DFT results

| compound | space group | case | theory | remark | result | experiment |
|---|---|---|---|---|---|---|
| MnGa2Al6 | P-62m | - | GGA-PBEsol | - | mean atomic volume 15.5 Å3/atom | - |
| Li2NaKSe2 | P4mm | - | GGA-PBEsol | without LO-TO splitting | ω_max(Γ) 386 1/cm | - |
| CdBeO2 | Pmn21 | - | PBEsol+D3(BJ)-ATM | without LO-TO splitting | ω_max(Γ) 833 1/cm | - |
| Cu2Ge3O8 | C2/m | - | PET-OMat-S (machine-learned potential) | not the ground state | θD from elastic constants 506.2 K | - |
| LaSeS | Cm | - | r2SCAN+SOC | - | formation energy referenced to the Immm phases of LaSe2 and LaS2 15.32 meV atom⁻¹ | - |
| In3BN2P2 | P-4m2 | - | r2SCAN+rVV10 | - | electronic density of states near the Fermi level (within about 0.2 eV) 0.098 states/eV per atom | - |
| Sb2Se2Te | R-3m | +3% shear strain between [11-20] and [0001] | LDA | - | calculated VBM–CBM gap 0.40 eV | - |
| Ti2CAs | R-3m | - | LDA | - | basal-plane ρλ 8.332 10⁻¹⁶ Ω m² | - |
| Pd2V2C | R-3m | - | GGA-PBEsol | - | mean atomic volume 12.1 Å3/atom | - |
| Al2Ca3O6 | I4/mmm | - | DD-RSH-CAM | - | calculated VBM–CBM gap 6.02 eV | - |
| Sn2Ba3O7 | Cmmm | under biaxial strain of +2% in the (001) plane | r²SCAN | - | lattice parameter a 4.248 Å; unit-cell edge length c 4.057 Å; mass density 6.471 g cm⁻³; average nearest-neighbor distance 2.254 Å; d_min(Ba–first shell) 2.804 Å; longest Ba bond length in the first coordination shell 2.961 Å | - |
| CrB-type NbB | - | under biaxial strain of +3% in the (010) plane | GGA-PBEsol | - | wavenumber of the lowest-lying optical phonon at the Brillouin zone centre (negative if imaginary) 203.6 1/cm | - |
| Al4CS2O2 | Cmc21 | - | r²SCAN | - | hole effective mass (harmonic mean over directions) 0.685 m0; highest Gamma-point phonon wavenumber of the calculated cell 851.0 1/cm | - |
| BaPbLu4O8 | Amm2 | - | TASK | - | CBM effective mass 0.73 m0 | - |
| MgCdCu2 | Fm-3m | - | MACE-MPA-0 (machine-learned potential) | - | K0 77 GPa | - |
| Sn4AuCuPd4 | C2/m | - | GGA-PBEsol | - | K0 118 GPa | - |
| Pb2CdBeP4 | I-4 | - | GGA-PBEsol | - | mean atomic volume 23.3 Å3/atom | - |
| YMgTlCl6 | P312 | - | B3PW91 | - | calculated Eg (direct) 6.272 eV | - |
| hexagonal close-packed Al | - | - | vdW-DF3-opt1 | - | mean atomic volume 16.5 Å3/atom | Al (Fm-3m): volume = 16.60 Å³/atom (diffraction) |
| antiperovskite Sr3PbO | Pm-3m | - | SevenNet-l3i5 (machine-learned potential) | - | wavenumber of the lowest-lying optical phonon at the Brillouin zone centre (negative if imaginary) 62.72 1/cm | - |
| Hf2La4Ca2ON | I4/mmm | - | LDA | - | electronic density of states near the Fermi level (within about 0.2 eV) 1.254 states/eV per atom | - |
| BiGaCl6 | P312 | - | LDA | - | calculated Eg (direct) 3.478 eV | - |
| SrAgIn2Ge | I4mm | - | LDA | - | formation energy per atom -0.41 eV atom⁻¹ | - |
| BiInSr | P3m1 | - | LDA | doubtful: the gap is so narrow that the bands may be crossed or inverted | calculated Eg (direct) 0.587 eV | - |
| Tl2MgCl4 | C2/m | - | LDA | - | CBM effective mass 0.82 m0 | - |
| Pt2Ti2GeSi | R3m | -3% (0001) biaxial strain, out-of-plane dimension fixed | MACE-MPA-0 (machine-learned potential) | - | energy relative to the unstrained structure 40.96 meV atom⁻¹; ⟨σ∥⟩ (tension positive) -13.37 GPa | - |
| CdSr2TeO6 | Fm-3m | - | HSE | - | calculated VBM–CBM gap 3.31 eV | CdSr2TeO6 (P21/c): band gap = 3.8 eV (powder, diffuse reflectance) |
| IrNaSe2 | R3m | - | PET-MAD-S 1.6 (machine-learned potential) | - | mean atomic volume 20.8 Å3/atom | - |
| NaIF2 | P63/mmc | - | vdW-DF3-opt1 | doubtful; without LO-TO splitting | ω_max(Γ) 468 1/cm | - |
| AlPtIrTa | R3m | - | AM05 | doubtful: it includes the strain energy of another functional's geometry | formation energy per atom -0.55 eV atom⁻¹ | - |
| AlTe | Fm-3m | with the lattice vectors of GaTe | PET-OMat-S (machine-learned potential) | without LO-TO splitting | ω_max(Γ) 117 1/cm | - |
| GaCd2CuSe4 | I-4 | under biaxial strain of -1.2% in the (110) plane | SevenNet-l3i5 (machine-learned potential) | without LO-TO splitting | ω_max(Γ) 225 1/cm | - |